{"formula": "AgGa2AsS2", "sg": "P-4m2", "xc": "HSEsol", "calculated least direct gap [eV]": 1.25, "density [g/cm³]": 4.98, "energy above competing phases [meV/atom]": 39}
{"formula": "MgZn2O3", "sg": "Cmc21", "xc": "HSE06+D3", "calculated least direct gap [eV]": 3.50, "density [g/cm³]": 4.84, "energy above competing phases [meV/atom]": 52, "experimental value": "MgZn2O3 (alloy, P63mc): band gap 3.99 eV (film, optical transmission)"}
{"formula": "Ba6Lu2Ti4O17", "sg": "P63/mmc", "xc": "r2SCAN+U", "calculated least direct gap [eV]": 3.30}
{"formula": "AsTe2", "sg": "P21/c", "xc": "DFT-HSE06", "calculated least direct gap [eV]": 1.12}
{"formula": "NaSnAs", "sg": "R3m", "xc": "HSE06+D3", "calculated least direct gap [eV]": 1.46, "density [g/cm³]": 4.61, "experimental value": "NaSnAs (P63mc): smallest direct gap 0.76 eV (powder, diffuse reflectance)"}
{"formula": "ErBO3", "sg": "R-3c", "xc": "DFT-HSE06", "remark": "4f levels left out", "calculated least direct gap [eV]": 7.33}
{"formula": "ScIrTe", "sg": "F-43m", "xc": "DFT-HSE06", "calculated least direct gap [eV]": 0.20, "calculated band gap with spin-orbit coupling [eV]": 0.00, "density [g/cm³]": 9.79, "energy above competing phases [meV/atom]": -9}
{"formula": "Si3B4O12", "sg": "P1", "xc": "r2SCAN+rVV10", "calculated least direct gap [eV]": 6.66}
{"formula": "MnSi6C5N2", "sg": "I-4m2", "xc": "DFT-r2SCAN", "calculated least direct gap [eV]": 1.84}
{"formula": "Cs2AlOHF5", "sg": "P21/c", "xc": "DFT-HSE06", "calculated least direct gap [eV]": 6.35}
{"formula": "In5Ta5O4(CN2)F20", "sg": "Cm", "xc": "DFT-HSE06", "calculated least direct gap [eV]": 4.11, "calculated band gap with spin-orbit coupling [eV]": 4.05, "density [g/cm³]": 4.14}
{"formula": "AlN", "sg": "Pmn21", "xc": "DFT-HSE06", "calculated least direct gap [eV]": 5.38, "experimental value": "AlN (F-43m): smallest direct gap 5.93 eV (film, spectroscopic ellipsometry)"}
{"formula": "Zn5Be3Te8", "sg": "P-4", "xc": "DFT-HSE06", "calculated least direct gap [eV]": 2.76, "calculated band gap with spin-orbit coupling [eV]": 2.45, "density [g/cm³]": 5.42, "energy above competing phases [meV/atom]": 14}
{"formula": "WOCl4", "sg": "I4", "xc": "DFT-HSE06", "calculated least direct gap [eV]": 2.99}
{"formula": "BaMg4SnBi2", "sg": "R-3m", "xc": "DFT-HSE06", "calculated least direct gap [eV]": 0.90, "density [g/cm³]": 5.16, "energy above competing phases [meV/atom]": -1}
{"formula": "K3(O2)I", "sg": "P4/mmm", "xc": "HSEsol", "calculated least direct gap [eV]": 3.21, "density [g/cm³]": 2.88, "energy above competing phases [meV/atom]": 68}